Calculated properties

Calculations on La2Sb (I4/mmm, #139) with PET-MAD-S 1.6 (machine-learned potential) yield an energy of formation of -1.06 eV/atom. As measured, it has a formation enthalpy of -293.8 kJ/mol (300 K, direct-reaction isoperibol calorimetry).